Calculated properties

HfWN₂ [#187], under uniaxial strain of -2.4% in the [0001] direction, other dimensions fixed / WC / calculated band gap 0.0 eV
Mo₂RhNiAl₄ [#166] / r2SCAN meta-GGA / V/N 14 A^3/atom
Be₃MgS₃Se [#160] / PET-OMat-S (machine-learned potential) / lowest zone-centre optic mode frequency (negative when imaginary) 58.78 cm-1
RbMg2AsS [I-4m2], on the lattice of RbCd2AsS / GGA-PBE / average nearest-neighbor distance 2.664 Å / avg. NN distance at the Mg site (3 neighbors) 2.603 Å
FeRu [#166] / MS2 (remark: not the ground state) / N(E) within ~0.2 eV of E_F 0.950 states/eV per atom / average band velocity magnitude at E_F 4.821 10⁵ m/s / degree of spin polarisation around E_F 3.38 % / highest spin magnetic moment among all atomic sites 2.028 μ_B
CsPd₂O₃ [#166] / GGA-PBEsol / formation enthalpy -0.9 eV atom⁻¹
ordered Sn₀.₂Si₀.₃Ge₀.₅ [#119], biaxially strained by -2.4% in the (001) plane / GGA-PBEsol / V/N 23 A^3/atom
FeCo₆Pt [#123], biaxially strained by +1.5% in the (110) plane / PET-OMat-S (machine-learned potential) / V/N 12 A^3/atom
K₂PbHfO₄ [#164] / MACE-MPA-0 (machine-learned potential) / V/N 19 A^3/atom
cubic SrTaO₃ / GGA-PBEsol / cell parameter a 4.023 Å / D_calc 8.075 g/cc / average nearest-neighbor distance 2.178 Å [measured: SrTaO3 (Pm-3m): a = 4.05 Å (film, 74 nm, FFT of cross-sectional TEM image)]
KGeAsCl₂ [#187] / DFT-LDA / N(E) within ~0.2 eV of E_F 1.089 states/eV per atom
Ag₂Cl [#164] / DFT-LDA / density of states at the Fermi level 0.182 states/eV per atom / average band velocity magnitude at E_F 8.375 10⁵ m/s
Y₄PS₃ [#221] / PET-MAD-S 1.6 (machine-learned potential) / G_H 45.81 GPa / E_VRH 117.6 GPa / C11 221.9 GPa / C12 24.84 GPa / C44 25.86 GPa
Cu₂AuAg [#25] / SevenNet-0 (machine-learned potential) / lowest zone-centre optic mode frequency (negative when imaginary) 56.37 cm-1
GeSiCSn [#160], biaxially strained by -3% in the (0001) plane / GGA-PBE / ε_⊥ (normal to the (0001) plane) 1.101 %
LiHTaNbO₆ [#146] / SCAN / harmonic mean of the directional hole effective masses 1.676 m0